How well do first-principles methods describe C4H5N3S (P-1)?

Volume. Measurements give 10.78 Å³/atom (113 K, diffraction). Calculations give 10.34 Å³/atom with r2SCAN+rVV10, 10.7 Å³/atom with HSE06+D3(BJ), 10.45 Å³/atom with r2SCAN+D3(BJ) and 10.48 Å³/atom with rVV10.